{"formula": "LaSrTe2", "sg": "P-3m1, no. 164", "xc": "r2SCAN+rVV10", "1064 nm reflectivity contrast between light polarizations [points]": 15}
{"formula": "HP-LaPtSn", "xc": "DFT-r2SCAN", "shear modulus μ [GPa]": 47, "Young's modulus of elasticity [GPa]": 122}
{"formula": "macedonite (lead titanate)", "xc": "r2SCAN+rVV10", "bulk modulus B_0 [GPa]": 90, "expt.": "bulk modulus = 85.7 GPa (tetragonal perovskite, X-ray diffraction)"}
{"formula": "bismuth selenide (Bi2Se3)", "sg": "R-3m, no. 166", "xc": "Boltzmann equation in r2SCAN+rVV10", "relative coherence contribution to the lattice thermal conductivity at room temperature (BTE, r2SCAN) [%]": 7.00, "ratio of maximum to minimum directional lattice thermal conductivity at room temperature from the Boltzmann transport equation with the r2SCAN functional": 3.34, "minimum principal component of κ_ph(300 K) from the BTE at the r²SCAN level [W/(m·K)]": 0.80, "average phonon linewidth-to-frequency ratio at room temperature from the Boltzmann transport equation with r2SCAN [%]": 3.60, "average lattice thermal conductivity at room temperature (r2SCAN+rVV10) [W/(m·K)]": 2.04, "expt.": "thermal conductivity = 1.8 W/(m K) (300 K, less the electrons' part)"}
{"formula": "O8Ta3", "sg": "Pmma, no. 51", "xc": "DFT-r2SCAN", "bulk modulus B_0 [GPa]": 190}
{"formula": "ordered GeTe0.5S0.5", "sg": "P21/m, no. 11", "xc": "DFT-HSE06", "heat of formation [eV per atom]": -0.09}
{"formula": "MoO12Sc6", "sg": "R-3, no. 148", "xc": "G0W0 from r2SCAN (with r2SCAN's spin-orbit coupling added)", "computed minimum direct band gap (G0W0+SOC) [eV]": 4.13, "computed energy difference between the lowest direct and fundamental quasiparticle gaps (G₀W₀ including spin–orbit coupling) [eV]": 0.05}
{"formula": "cesium nitrate (CsNO3)", "sg": "Pmmn, no. 59", "xc": "AMSET without the carriers' screening of phonons (r2SCAN's bands fitted to HSE06's, with spin-orbit coupling)", "relative contribution of polar optical phonons to hole scattering in the pure crystal at 600 K [%]": 98, "thermoelectric power factor (PF) anisotropy ratio, best/worst axis, with hole doping optimized for the best axis (AMSET, T = 600 K)": 33.8, "p-type PF_max (AMSET, best axis, 600 K) [μW/(cm K²)]": 0.8, "AMSET electrical conductivity at 600 K for a hole concentration of 10¹⁹ cm⁻³ [S/cm]": 0.00, "μ_p from AMSET at 600 K and 10¹⁹ holes/cm³ [cm² V⁻¹ s⁻¹]": 0.0}
{"formula": "clinoenstatite-type magnesium metagermanate", "xc": "r2SCAN+U", "average volume per atom [Å³ per atom]": 10.9, "expt.": "volume = 10.88 Å³/atom (293 K, diffraction)"}
{"formula": "ordered Zr0.5Ti0.5Zn", "sg": "Fm-3m, no. 225", "xc": "DFT-r2SCAN", "net magnetic moment μ [μ_B/atom]": 0.00}
{"formula": "Mg3N2", "sg": "Ia-3", "xc": "DFT-r2SCAN", "ρ_calc [g cm⁻³]": 2.74, "energy relative to competing phases [meV atom⁻¹]": -366, "atomisation energy per atom [eV per atom]": 3.86, "expt.": "density = 2.71 g/cm³ (cubic, 298 K), cohesive energy = 439.58 kcal/mol (0 K)"}
{"formula": "AgScSe2", "sg": "P-3m1, no. 164", "xc": "r2SCAN's bands fitted to HSE06's (with spin-orbit coupling)", "E_CBM − E_VBM of the bands used (HSE06+SOC) [eV]": 1.38}
{"formula": "chalcopyrite silver gallium telluride", "case": "temperature: 900, bands: hse06, doping: 19", "xc": "Boltzmann transport at a constant relaxation time (r2SCAN's bands fitted to HSE06's, with spin-orbit coupling)", "S (n_e = 10¹⁹ cm⁻³, T = 900 K, constant τ) [uV/K]": -179, "transport effective mass at an electron density of 10¹⁹ cm⁻³ and 900 K [m0]": 0.16, "n-type complexity factor N_v*K* at 900 K and n = 10¹⁹ cm⁻³": 0.7, "power factor S²σ at optimal electron doping at 900 K for a relaxation time of 10 fs [μW/(cm K²)]": 15.2, "maximum n-type power factor along the best axis at 900 K (τ = 10 fs) [μW/(cm K²)]": 18.4, "peak σS² along the most favorable axis relative to σS² along the least favorable axis at equal n-type doping (900 K)": 2.0}
{"formula": "Mg3NiO4", "sg": "Pm-3m, no. 221", "xc": "r2SCAN+U with the gap of HSE06, with independent particles", "optical constant k of the film at 365 nm": 0.00, "film refractive index at 365 nm": 1.91}
{"formula": "Sc3As2S", "sg": "Immm", "xc": "phonons alone in r2SCAN, at 300 K", "electron mean free path λ at room temperature (r2SCAN, with any SOC correction) [nm]": 11.5, "intrinsic (phonon-limited) resistivity ρ_e-ph at room temperature (r²SCAN plus SOC correction, if any) [μΩ cm]": 16.70}
{"formula": "ordered AuIn0.5Ga0.5", "sg": "Pmmn, no. 59", "xc": "DFT-r2SCAN", "average volume per atom [Å³ per atom]": 20.4}
{"formula": "CaIrSn", "sg": "P4/nmm, no. 129", "xc": "r2SCAN+rVV10", "bulk modulus B_0 [GPa]": 76}
{"formula": "CdInSbTe", "sg": "R3m, no. 160", "case": "(11-20)-oriented surface", "xc": "r2SCAN+rVV10", "surface energy [J m⁻²]": 0.46}
{"formula": "BiPb2Se2Te2", "sg": "C2/m, no. 12", "xc": "r2SCAN+rVV10", "signed spin polarisation of the current (majority +, minority −) [%]": 0.00, "root-mean-square Fermi speed ⟨v_F²⟩^(1/2) [10⁵ m/s]": 4.47, "minimum plasma frequency over all directions [eV]": 0.80, "resistivity × mean free path (ρλ) [10⁻¹⁶ Ω m²]": 49.2, "ρ_0λ along the optimal transport axis [10⁻¹⁶ Ω m²]": 33.4, "product of bulk resistivity and mean free path along the least favourable axis [10⁻¹⁶ Ω m²]": 298.2}
{"formula": "Sb4Sn3", "sg": "R-3m, no. 166", "xc": "r2SCAN+rVV10", "ρ_calc [g cm⁻³]": 6.85, "energy relative to competing phases [meV atom⁻¹]": 19, "atomisation energy per atom [eV per atom]": 3.08, "total DOS at the Fermi energy [per eV per atom]": 0.33}
{"formula": "As2GeTe4", "sg": "R-3m, no. 166", "xc": "DFT-r2SCAN", "shear modulus μ [GPa]": 17.9, "Young's modulus of elasticity [GPa]": 43.9}
{"formula": "TiAsTe", "sg": "Immm", "xc": "r2SCAN, for the best-conducting or the mean polarisation", "remark": "above a zero of ε1 at 0.21 eV that is too damped to count", "lowest plasmon energy for the most conductive or the average polarisation [eV]": 19.31}
{"formula": "Sr3Pd2Au3", "sg": "P-62m", "xc": "DFT-r2SCAN", "average interband ε_2 from 800 to 2500 nm": 16.9, "⟨σ_abs⟩/V over the 700–1350 nm band for a small sphere in H₂O [μm² per μm³]": 10.0, "⟨σ_abs⟩/V over the 400–700 nm band for a small sphere in H₂O [μm² per μm³]": 24.5}
{"formula": "AsNa", "sg": "P21/c, no. 14", "xc": "HSE06 with spin-orbit coupling", "HSE06 direct–fundamental gap difference including SOC [eV]": 0.04, "SOC-induced band gap narrowing (HSE06) [eV]": 0.01}
{"formula": "Cu2InGaS4", "sg": "I-42m", "xc": "perturbation theory (r2SCAN)", "ε_∞ (AMSET input)": 7.9}
{"formula": "Cu3Cr4Se8", "sg": "Imm2", "xc": "DFT-r2SCAN", "intermediate-to-maximum principal plasma frequency ratio": 0.93, "flat-surface solar absorptance [%]": 65, "luminous transmittance in daylight (10 nm film) [%]": 37, "−ε′/ε″ (633 nm)": 0.00, "reflectance R at λ = 633 nm [%]": 36, "633 nm reflectivity contrast between light polarizations [points]": 2}
{"formula": "gallium(III) telluride (Ga2Te3)", "sg": "Cc, no. 9", "xc": "DFT-HSE06", "computed direct band gap [eV]": 1.58, "computed E_g^SOC [eV]": 1.16, "expt.": "Ga2Te3 (F-43m): band gap = 1.3 eV"}
{"formula": "Sn5Sr3", "sg": "Cmcm, no. 63", "xc": "DFT-r2SCAN", "bulk modulus B_0 [GPa]": 36}
{"formula": "Ge5Te6", "sg": "C2/c, no. 15", "xc": "HSEsol", "average volume per atom [Å³ per atom]": 29.6}
{"formula": "InNZr4", "sg": "P2/m, no. 10", "xc": "DFT-r2SCAN", "shear modulus μ [GPa]": 55, "Young's modulus of elasticity [GPa]": 142}
{"formula": "ordered ZnSe0.2S0.8", "sg": "I-4, no. 82", "case": "temperature: 300", "xc": "DFT-r2SCAN", "largest eigenvalue of κ_lat (r2SCAN, phonon BTE, T = 300 K) [W/(m·K)]": 23.78, "average lattice thermal conductivity κ_L at room temperature without isotope scattering (Boltzmann transport equation, r2SCAN) [W/(m·K)]": 24.64, "τ_4ph⁻¹/τ_tot⁻¹ for heat-carrying modes (r2SCAN-BTE, T = 300 K) [%]": 15.4, "mean free path above which phonons carry half of the heat at room temperature (Boltzmann transport, r²SCAN) [nm]": 249.0, "r2SCAN phonon thermal conductivity in the a direction at room temperature from Boltzmann transport theory [W/(m·K)]": 23.78, "phonon thermal conductivity along b at room temperature from r²SCAN Boltzmann transport calculations [W/(m·K)]": 23.78}
{"formula": "AgTa2Te4", "sg": "Pm, no. 6", "xc": "r2SCAN+rVV10", "net magnetic moment μ [μ_B/atom]": 0.00}